Calculated properties

| Formula | Symmetry | Case | Method | Remark | Result | expt. |
|---|---|---|---|---|---|---|
| Ru | Fm-3m | - | DFT-PBE | - | volume 14.0 Å³ per atom | Ru (P63/mmc): volume = 13.55 Å³/atom (diffraction) |
| Fe2OSe | I-4m2 | - | DFT-PBE | not the ground state | net magnetic moment 1.45 μB per atom | - |
| monoclinic SnPtS4 | P2/m | -2.25% biaxial strain in the (001) plane | MACE-MPA-0+D3(BJ) (machine-learned potential) | - | volume 19.8 Å³ per atom | - |
| cubic Mg2LiPd | Fm-3m | - | DFT-PBE | - | volume 17.1 Å³ per atom | - |